Computed values

## orthorhombic TiWO5 (Amm2), ε_biax = -3% in the (010) plane
DFT-PBEsol results
D(E) averaged from about 0.2 eV below to about 0.2 eV above EF: 0.093 states/eV per atom
elastic strain energy: 37.19 meV per atom
mean in-plane stress (negative in compression): -15.64 GPa

## La2Ni4CuSi3 (P-4m2), -1% biaxial strain in the (110) plane
optB88-vdW results
D(E) averaged from about 0.2 eV below to about 0.2 eV above EF: 0.684 states/eV per atom

## trigonal Nb3S5Se (P3m1)
TM results
D(E) averaged from about 0.2 eV below to about 0.2 eV above EF: 0.939 states/eV per atom

## B20 MnSi (P213), +1% biaxial strain in the (110) plane, other dimensions held
DFT-PBEsol results
D(E) averaged from about 0.2 eV below to about 0.2 eV above EF: 0.673 states/eV per atom
degree of spin polarisation around EF: -41.01 %
highest spin moment of any atom: 0.986 μB
elastic strain energy: 3.405 meV per atom
mean in-plane stress (negative in compression): 5.122 GPa
observed: unstrained MnSi (cubic B20, P213): ordered moment 0.4 μB (for Mn, 0 K)

## L12 TiIr3 (Pm-3m), at 4 GPa
DFT-HSE06 results
D(E) averaged from about 0.2 eV below to about 0.2 eV above EF: 0.480 states/eV per atom
⟨vF⟩: 5.806 10⁵ m/s

## tetragonal W4Ru3Co (I4/mmm)
DFT-PBEsol results
D(E) averaged from about 0.2 eV below to about 0.2 eV above EF: 0.920 states/eV per atom

## CoPdFe (Imm2)
DFT-PBEsol results
D(E) averaged from about 0.2 eV below to about 0.2 eV above EF: 1.096 states/eV per atom
⟨vF⟩: 2.568 10⁵ m/s
degree of spin polarisation around EF: -73.35 %
highest spin moment of any atom: 2.743 μB

## orthorhombic Y2WCo2 (Immm)
vdW-DF-cx results
D(E) averaged from about 0.2 eV below to about 0.2 eV above EF: 0.881 states/eV per atom

## monoclinic NiPtBi3 (P21/m)
HSE12s results
D(E) averaged from about 0.2 eV below to about 0.2 eV above EF: 0.426 states/eV per atom

## tetragonal Y4Rh3Pt (P4/mmm)
rMS-RPBEl results
D(E) averaged from about 0.2 eV below to about 0.2 eV above EF: 0.514 states/eV per atom

## tetragonal CdRuNi2C (P4/mmm)
LAK results
D(E) averaged from about 0.2 eV below to about 0.2 eV above EF: 0.353 states/eV per atom

## tetragonal Sr2TaO4 (I4/mmm), uniaxial strain ε = +3% along [100]
DFT (LDA) results
D(E) averaged from about 0.2 eV below to about 0.2 eV above EF: 0.355 states/eV per atom